Within HSE06@PBE, beta-PtO2 (Pnnm) (+2.4% biaxial strain in the (001) plane, other dimensions held) is found to have a computed band gap of 1.41 eV. When PtO2 (P-3m1) is measured, the band gap is 1.3 eV (film, optical).
GeSiO4 (Cmmm) (+2% biaxial strain in the (001) plane) was studied in LDA, where its computed band gap equals 2.64 eV.
Ge3Si (R3m) (-1% biaxial strain in the (10-10) plane) was studied in PBE, where its computed band gap equals 0.22 eV.
TiGeO4 (Cmmm) (+1% biaxial strain in the (100) plane) was studied in B3LYP, where its computed band gap equals 2.98 eV.
Within GW (G₀W₀@PBE), zinc-blende SiGe (F-43m) is found to have a computed band gap of 1.01 eV. As measured, Si0.5Ge0.5 (alloy, amorphous) has an optical gap of 1.43 eV (film, hydrogenated a-Si,Ge:H, about 50 at.% Ge, magnetron sputtered, Tauc plot).
Ga5AlAs6 (P31m) was studied in LDA, where its computed band gap equals 0.59 eV.
Within PBE, KTlO2 (R-3m) is found to have a computed band gap of 1.03 eV.
Within PW91, TiNiCuCd (P4mm) is found to have a computed band gap of 0.00 eV.